Computed values

* Li5ZrN3 (Imm2, #44): r2SCAN formation enthalpy -0.92 eV/atom
* AgNbS2 (P6_3/mmc, #194): r2SCAN formation enthalpy -0.86 eV/atom
* Na2Fe5O8 (C2): r2SCAN calculated direct band gap 0.91 eV
* Y2B7C (Pmc2_1, #26): r2SCAN total magnetic moment per atom 0.00 μB per atom
* BaRhF7 (P-1, #2): r2SCAN calculated direct band gap 0.41 eV
* NaTa3O6 (Immm, #71): r2SCAN total magnetic moment per atom 0.00 μB per atom
* K2US4 (I4/mmm, #139): r2SCAN+rVV10 density 3.56 g cm⁻³, decomposition energy (negative if stable) 60 meV per atom, cohesive energy Ec 4.33 eV/atom
* Zr3N4 (trizirconium tetranitride) (P6_3/m, #176): PBE formation enthalpy -1.43 eV/atom
* VOF (P41212), element: V: r2SCAN+U+V mean Hubbard parameter U from r2SCAN linear-response calculations 6.09 eV, mean extended Hubbard parameter V for metal–ligand pairs (r2SCAN, linear response) 1.38 eV
* Cs2TaOI5 (I4mm, #107): r2SCAN+rVV10, averaged at 300 K mean hole effective mass mh* 1.23 m₀
* NaNiF3 (sodium nickel trifluoride) (Pnma, #62): PBE V/N 11.8 Å³/atom; vs expt.: volume 11.42 Å³/atom (293 K, diffraction)
* BaSnAs2 (I-42d): PBE total magnetic moment per atom 0.00 μB per atom
* HS2O4Cl3 (P-1, #2): r2SCAN+D4 formation enthalpy -0.81 eV/atom
* RbCr2O4 (P2_1/m, #11): PBE formation enthalpy -1.93 eV/atom
* K2CuCd2O2(CO3)2 (Cmce, #64): r2SCAN density 4.71 g cm⁻³, decomposition energy (negative if stable) 51 meV per atom, cohesive energy Ec 4.53 eV/atom
* ZnNiO2 (I4_1/amd, #141): HSE06 calculated energy gap 3.46 eV
* Ba2PbTeO6 (R-3, #148): HSE06 calculated direct band gap 4.02 eV
* MoBrF2 (I4_1/amd, #141): r2SCAN+U maximum magnetic moment on an individual atom 1.72 μB, magnetization 0.00 T, magnetic energy difference ΔE = E_other − EFM (lowest-energy other order) -37 meV per magnetic atom
* Tl2SeO3 (thallous selenite) (Cmc2_1, #36): r2SCAN total magnetic moment per atom 0.00 μB per atom
* RbIO4 (rubidium metaperiodate) (I4_1/amd, #141): r2SCAN V/N 22.0 Å³/atom; vs expt.: RbIO4 (I41/a): volume 19.04 Å³/atom (diffraction)
* NiCoFe4O8 (R3m): r2SCAN+U V/N 10.6 Å³/atom
* Y2Fe (I4/mcm, #140): PBE density 5.39 g cm⁻³, decomposition energy (negative if stable) 124 meV per atom, cohesive energy Ec 4.34 eV/atom, density of states at the Fermi level 1.32 per eV per atom
* ThPt2Ge2 (P2_1/c, #14), nonmagnetic calculation: r2SCAN calculated energy gap 0.00 eV
* KMgFe4As4 (P4/mmm): a learned potential, which relaxed it where DFT didn't average atomic volume at the MLIP-relaxed geometry 17.42 Å³/atom, MLIP formation energy of the MLIP-relaxed structure -0.240 eV/atom, energy above hull (E_hull) from relaxation with only a machine learning interatomic potential 135 meV per atom
* Rh3Al4 (P4/mmm, #123): PBE density 6.61 g cm⁻³, cohesive energy Ec 5.32 eV/atom, density of states at the Fermi level 0.38 per eV per atom
* Cs2RbAuGe4 (Pmmn, #59): r2SCAN with spin-orbit coupling r2SCAN+SOC band gap 0.87 eV
* Ca2GeSiN4 (C2, #5): HSE06 total magnetic moment per atom 0.00 μB per atom
* NaLiAl2Se4 (I-4): HSEsol formation enthalpy -1.19 eV/atom
* EuPO2N (Cmc2_1, #36): r2SCAN+rVV10 total magnetic moment per atom 1.40 μB per atom
* TiB4CO6 (F-43m, #216): r2SCAN formation enthalpy -2.29 eV/atom
* KTlF4 (P2/c): r2SCAN V/N 15.4 Å³/atom
* TlBCl4 (I41/amd): r2SCAN formation enthalpy -1.13 eV/atom